Calculated properties

BaMnZnP2 (I-4m2) by r²SCAN linear response -> magnon band width W_mag (linear-response method) 97 meV, Weiss temperature from linear-response exchange parameters -766 K, spin-wave velocity vsw from linear-response theory 41.8 km s⁻¹
Li₇NH₄ (I4/mmm) by r2SCAN -> E_form -0.35 eV atom⁻¹
UNbN₂ (R3̄m) by r2SCAN -> net spin moment 0.49 μ_B/atom
RbVWBr₆ (P3m1), element: W by r²SCAN+U (U by linear response) -> energy gap Eg in r2SCAN+U (Hubbard parameter computed with the same functional, without V) 3.59 eV
EuNi₁₂B₆ (R3̄m) by r2SCAN -> maximum atomic magnetic moment μ_max 6.67 μB, magnetisation μ0M 0.00 T, spin polarization ratio at the Fermi energy (absolute value) 0.0 %, energy of the lowest non-ferromagnetic order relative to the ferromagnetic state -3 meV per magnetic atom
KAu3Ga2 (P6/mmm) by r2SCAN -> density ρ 9.96 g/cm3, ΔE vs. competing phases 65 meV atom⁻¹, cohesion energy 3.10 eV atom⁻¹, Fermi-level density of states 0.32 per eV per atom
BaAgTeF (P4/nmm) by HSE06 -> net spin moment 0.00 μ_B/atom
RbLaO₂ (R3̄m) by r2SCAN -> E_form -2.83 eV atom⁻¹
Hf₂CS MAX phase by r2SCAN -> density ρ 11.20 g/cm3, cohesion energy 7.31 eV atom⁻¹, Fermi-level density of states 0.144 per eV per atom
HfRhAl (Pnma) by r2SCAN -> density ρ 10.14 g/cm3, ΔE vs. competing phases -36 meV atom⁻¹, cohesion energy 6.04 eV atom⁻¹, Fermi-level density of states 0.47 per eV per atom
Co₃Al₂Si (P3̄m1) by PBE -> net spin moment 0.22 μ_B/atom
Mn2TiS6 (P-3m1) by r²SCAN+rVV10 -> density ρ 3.47 g/cm3, ΔE vs. competing phases -1 meV atom⁻¹, cohesion energy 4.40 eV atom⁻¹
La2PtGe6 (Amm2) by r2SCAN -> E_form -0.61 eV atom⁻¹
La2NiFeO6 (P21/c) by r2SCAN -> theoretical band gap Eg 0.21 eV
lithium aluminum selenide (Pmc2₁) by HSEsol -> theoretical smallest valence-to-conduction band separation at the same k-point 3.30 eV, density ρ 3.52 g/cm3, ΔE vs. competing phases 10 meV atom⁻¹ [experiment: LiAlSe2 (Pna21): band gap = 3.6 eV (powder, optical band gap)]
Cs₂NaCeF₆ (Fm3̄m) by a learned potential, quasi-harmonic to first order, on a structure that the potential relaxed and DFT didn't -> αL (directional avg., 300 K, ML potential) 30.6 10⁻⁶/K, average Grüneisen parameter at 300 K from a machine-learning potential 1.65, thermal pressure coefficient αK_T at 300 K (MLIP) 3.27 MPa/K, axial thermal expansivity along a at T = 300 K using a machine-learned force field 30.6 10⁻⁶/K, coefficient of thermal expansion in the b direction at 300 K calculated with a machine learning interatomic potential 30.6 10⁻⁶/K, axial thermal expansivity (1/c)(dc/dT) at 300 K from an ML potential 30.6 10⁻⁶/K